Simulation summary

Compound, Space group, Case, Method, Result, measured
Ti8GeSi7(1-11) surface, "P-1, No. 2", -, r2SCAN, surface energy σ 1.51 J m-2, -
monoclinic GaAlO3, C2/m, -, HSE06 with spin-orbit coupling, difference between the direct and fundamental band gaps (HSE06+SOC) 0.06 eV; spin–orbit lowering of the HSE06 gap E_g 0.00 eV, -
rock-salt HoSe, Fm-3m, -, r2SCAN, area-averaged γ of the equilibrium crystal shape (ECS) 0.48 J m-2; flatness of the equilibrium crystal habit 1; particle elongation (Gibbs–Wulff construction) 1; formation energy of a 5 nm nanoparticle -1.884 eV per atom, -
Cu2CdSiS4, "I-42m, No. 121", -, r2SCAN, atomic volume 19.1 Å^3/atom, Cu2CdSiS4 (Pmn21): volume = 19.24 Å³/atom (diffraction)
Y2OsRh(110) surface, "Fm-3m, No. 225", -, r2SCAN, surface energy σ 1.71 J m-2, -
ScTiN, "F-43m, No. 216", -, r2SCAN, formation energy per atom -1.37 eV per atom, -
Sn7Nb12O44(11-1) surface, "P-1, No. 2", -, r2SCAN, surface energy σ 1.12 J m-2, -
LiAl2TaO6(20-25) surface, "R3, No. 146", -, r2SCAN, surface energy σ 1.73 J m-2, -
La3Y2Hf5N10, "R3m, No. 160", -, r2SCAN, shear modulus μ 136 GPa; Young's modulus 332 GPa, -
SmPtAl, Pnma, (101) surface, r2SCAN, vacuum work function 2.88 eV, -
(CO2)(TeF6), "Cmmm, No. 65", (001) slab, r²SCAN+rVV10, surface energy σ 0.11 J m-2, -
Ca2BeZn3P4, "P-3m1, No. 164", -, r2SCAN, formation energy per atom -0.83 eV per atom, -
Li48TcO22N, Pm, -, r2SCAN, net magnetization 0.00 Bohr magnetons per atom, -
LaReBeB3, Cmmm, (221) surface, r2SCAN, surface energy σ 1.82 J m-2, -
Cu2SO4, "I41/a, No. 88", -, r²SCAN+U+rVV10, atomic volume 14.0 Å^3/atom, -
Ga2TiO5, "Pnma, No. 62", -, r2SCAN, compression modulus 196 GPa, -
NiPb, "P4/nmm, No. 129", -, r2SCAN, compression modulus 41 GPa, -
Mg5Al3, "P63/mcm, No. 193", -, r2SCAN, crystal density 2.04 g cm⁻³; E_coh 2.35 eV per atom; electronic density of states at the Fermi level N(E_F) 0.465 per eV per atom, -
Cu5Al25TeS39, "P1, No. 1", -, "the study of doping limits (r²SCAN+rVV10, against HSE06's band edges)", E_F − E_V at the p-type doping limit 1.11 eV; depth of the n-type pinning level below the bottom of the conduction band 0.78 eV; doping limit (lesser of n-type and p-type) 0.78 eV, -
Ag3SbO4, P4122, -, "r²SCAN (on a learned potential's structures, which DFT didn't relax again where its forces were small, with any size correction from that potential's own relaxations)", activation energy for oxygen migration by the vacancy mechanism along the most favourable path 0.49 eV, -
CsKCu2TeS, "Pmmn, No. 59", -, r2SCAN, net magnetization 0.00 Bohr magnetons per atom, -
LiRuRhSn, F-43m, (311) surface, r²SCAN+rVV10, surface energy σ 1.78 J m-2, -
Zr21Si6C6N22, P-3m1, -, r2SCAN, compression modulus 253 GPa, -
AcTa3O9, "Pnma, No. 62", -, HSE06, calculated band gap E_g 4.27 eV, -